Within DFT-r2SCAN, ScTaO2 (No. 160) (on the lattice of ScTaN2) is found to have a basal-plane ρλ of 14.35 10⁻¹⁶ Ω m² and a ρλ figure of merit for c-axis transport of 15.54 10⁻¹⁶ Ω m². Within PET-OMat-S (machine-learned potential), MgBe2As2 (No. 164) is found to have a volume of 16.1 Å³/atom. Within vdW-DF3-opt1, YScCu2Ga2 (No. 164) (at 6 GPa) is found to have a density of electronic states g(E) within roughly 0.2 eV on either side of the Fermi level of 0.494 states/eV per atom. Within rVV10, SrPbCu2O2Se2 (No. 156) is found to have a volume of 20.5 Å³/atom. Within DFT-r2SCAN, Y2NBi (No. 129) (-2% biaxial strain in the (110) plane) (remark: without LO-TO splitting) is found to have a maximum zone-center phonon frequency (no LO-TO splitting) of 521 cm^-1. Within DFT-PBEsol, ordered Mg0.25Cd0.25Zn0.5Te0.5S0.5 (No. 3) is found to have an E_form of -0.65 eV atom⁻¹. CsRbLiInH6 (No. 156) (+0.8% biaxial strain in the (0001) plane) was studied in DFT-r2SCAN, where its calculated Eg^dir equals 2.183 eV. Within DFT-HSE06, Na2ThBr2I4 (No. 12) is found to have a calculated Eg of 4.16 eV. Within DFT-HSE06, Ti6Nb3NiPd2 (No. 65) (+2.25% shear strain between [100] and [001]) is found to have a calculated Eg of 0.00 eV. AgAu2TeSe3Br (Cm) was studied in DFT-r2SCAN, where its volume equals 28.0 Å³/atom. SrLuSb (I4/mmm) was studied in DFT-PBEsol, where its density of electronic states g(E) within roughly 0.2 eV on either side of the Fermi level equals 1.090 states/eV per atom, its G_Hill equals 26.23 GPa, its Young's modulus E in the Hill approximation equals 65.95 GPa, its C11 equals 76.90 GPa, its C12 equals 32.13 GPa and its C13 equals 24.37 GPa. Within HSE12s, TiSnO4 (No. 109) is found to have a calculated Eg of 3.91 eV. Within DFT-HSE06, Rb2LaBiTe3S (No. 6) is found to have an enthalpy of mixing ΔH_mix from the P2/m end members Rb2LaBiTe4 and Rb2LaBiS4 of 5.345 meV atom⁻¹. Within DFT-r2SCAN, Ni2As (No. 129) is found to have a ρλ figure of merit for c-axis transport of 9.034 10⁻¹⁶ Ω m². Within MACE-MPA-0 (machine-learned potential), CoPtNiAl3 (No. 99) is found to have an E_form of -0.73 eV atom⁻¹. Within DFT-r2SCAN, spinel TiS2 (-2.25% biaxial strain in the (110) plane, other dimensions held) is found to have a strain energy Es of 8.708 meV atom⁻¹ and a ⟨σ∥⟩ (tension positive) of -3.333 GPa. Within PET-OMAD-S (machine-learned potential), Al4NP2Bi (No. 25) is found to have an E_form of -0.37 eV atom⁻¹. CsKTe (F-43m) was studied in PET-OMat-S+D3(BJ) (machine-learned potential), where its B0 equals 13 GPa. PbGeP2 (No. 122) was studied in DFT-HSE06 (remark: without LO-TO splitting), where its maximum zone-center phonon frequency (no LO-TO splitting) equals 389 cm^-1. ordered Cd0.2Hg0.8S0.8Se0.2 (No. 160) was studied in TPSSh, where its calculated Eg equals 0.32 eV. YWN3 (No. 161) was studied in DFT (LDA), where its calculated Eg equals 1.56 eV. Within DFT (LDA), ordered BaS0.2Se0.8 (No. 71) (+2.4% uniaxial strain along [010]) is found to have a strain energy Es of 6.080 meV atom⁻¹ and a uniaxial tensile stress (negative in compression) of 2.318 GPa. In3Al4P7 (No. 160) (+2.4% uniaxial strain along [1-100]) was studied in DFT-r2SCAN, where its lowest zone-center optical phonon frequency (negative if imaginary) equals 38.66 cm^-1. Within DFT-HSE06, galena (PbS) (Fm-3m) (remark: without LO-TO splitting) is found to have a maximum zone-center phonon frequency (no LO-TO splitting) of 36 cm^-1. When PbS (Fm-3m) is measured, the highest zone-centre phonon is 65.04 cm⁻¹ (300 K, zone-centre TO phonon).